Simulation summary

Formula	Space group	Case	Functional	Remark	Result	experimental value
ordered Ta0.5Nb0.5Co2	R-3m	-	GGA-PBEsol	-	mean atomic volume 12.2 Å³/atom	-
Ag2ClH	R-3m	-	GGA-PBEsol	-	mean atomic volume 14.6 Å³/atom	-
Pb4PtRh	I422	+4.5% shear strain between [001] and [110]	PET-OMAD-S (machine-learned potential)	-	E_strained − E_unstrained 2.614 meV/atom; σ_shear 0.869 GPa	-
Fe2NNi2	P4/mmm	-	GGA-PBE	doubtful: it includes the strain energy of another functional's geometry	ΔEf -0.02 eV/atom	-
Nb2C	P-3m1	+0.75% shear strain between [11-20] and [0001]	GGA-PBE	-	density of states within about 0.2 eV of the Fermi energy 0.458 states/eV per atom; E_strained − E_unstrained 0.122 meV/atom; σ_shear 0.341 GPa	-
LaP3O8	Cm	-	HSE06@PBE	-	calculated bandgap energy 6.74 eV	-
HfVO4	Pmmn	at 8 GPa	BLYP	-	maximum spin magnetic moment on a single atom 1.103 μB	-
Br2CsISn perovskite	P4/mmm	+1% uniaxial strain along [110]	B3LYP	-	calculated bandgap energy 1.53 eV	unstrained Br2CsISn (alloy, Pm-3m): band gap 1.62 eV (diffuse reflectance)
In2GaAlN4	Pm	-	GGA-PBE	-	minimum distance from N to its nearest neighbors 1.901 Å; d_max from N to its first coordination shell 2.204 Å	-
gallium nitride	P6_3/mmc	started as P63/mmc	HSE06@PBE	-	calculated direct band gap 2.189 eV	GaN (2H, P63mc): band gap 3.44 eV (direct)
B2 AgMg	-	-	optB88-vdW	-	mean atomic volume 18.2 Å³/atom	volume 16.85 Å³/atom (diffraction)
CdMg2O6Zn3	R3	+2.4% uniaxial strain along [0001]	GGA-PBE	-	calculated direct band gap 1.238 eV	-
magnesium metavanadate	C2/m	at 8 GPa	GGA-PBEsol	-	mean atomic volume 10.2 Å³/atom	MgV2O6 (C2/m) at ambient pressure: volume 11.28 Å³/atom (diffraction)
Fe7NiPt8	Cmmm	at 16 GPa	GGA-PBEsol	-	magnetic moment per atom 1.41 μB/atom	-
indium monosulfide	-	two-dimensional structure	GGA-PBE	-	calculated bandgap energy 1.71 eV	-
cadmium ferrite	I4_1/amd	+2% biaxial strain in the (001) plane	GGA-PBEsol	-	lattice constant a 6.146 Å; lattice constant c 8.683 Å; density 5.834 g/cm3; mean nearest-neighbour (NN) spacing 2.034 Å; minimum distance from Fe to its nearest neighbors 2.013 Å; d_max from Fe to its first coordination shell 2.048 Å	unstrained CdFe2O4 (spinel, Fd-3m): density 5.76 g/cm³ (X-ray density)
LaHg	Pm-3m	on the lattice of LaZn	r²SCAN	-	density of states within about 0.2 eV of the Fermi energy 1.236 states/eV per atom; avg. Fermi velocity vF 3.971 10⁵ m/s	-
CaCu5-type LaCo5	P6/mmm	-	GGA-PBEsol	-	mean atomic volume 13.8 Å³/atom	volume 14.96 Å³/atom (diffraction)
α-NaOH	Cmcm	-3% uniaxial strain along [010]	GGA-PBE	-	mean atomic volume 10.9 Å³/atom	unstrained NaOH (P21/m): volume 10.98 Å³/atom (diffraction)
BrClPt	Cc	+1% biaxial strain in the (010) plane	HSE06@PBE	-	calculated direct band gap 2.540 eV	-
AgCo3O12V4	C2/m	-	PBE+U	-	magnetic moment per atom 0.10 μB/atom	-
BiGe2LiO6	P4/mmm	-	r²SCAN	-	CBM effective mass 0.24 mₑ	-
Ge2NbTi	Cmmm	at 5 GPa	r²SCAN	-	mean atomic volume 15.9 Å³/atom	-
CoFeNiPt	Pmmm	+1.5% uniaxial strain along [010], other dimensions held	GGA-PBEsol	-	density of states within about 0.2 eV of the Fermi energy 0.738 states/eV per atom; spin polarisation of the electronic states near the Fermi level -45.19 %; maximum spin magnetic moment on a single atom 2.853 μB; E_strained − E_unstrained 2.376 meV/atom; axial stress under uniaxial loading (tensile positive) 4.676 GPa	-
O4RuV	Cmmm	on the lattice of NbRuO4	GGA-PBE	-	magnetic moment per atom 0.00 μB/atom	-
In3AlSb4	Cm	Cm order with 38% unlike pairs	r²SCAN	-	ΔEf -0.24 eV/atom	-
titanium monosilicide	Cmmm	+1% biaxial strain in the (010) plane	GGA-PBEsol	-	mean atomic volume 14.2 Å³/atom	-
C2Cd2Mn3Ni3	P4mm	-	PET-OMat-S (machine-learned potential)	-	ΔEf 0.01 eV/atom	-
GeSiTaTi	Pm	-	PET-OMat-S (machine-learned potential)	-	B0 159 GPa	-
Hf5N5O2	C2/m	-	SCAN	-	density of states within about 0.4 eV of the Fermi energy 0.102 states/eV per atom	-
C4LiSn2	Amm2	-	LDA	-	ΔEf 0.82 eV/atom	-
beta-Si3N4	P63/m	+2% uniaxial strain along [1-100], other dimensions held	GFN1-xTB (tight binding)	-	E_strained − E_unstrained 4.472 meV/atom; axial stress under uniaxial loading (tensile positive) 6.277 GPa	-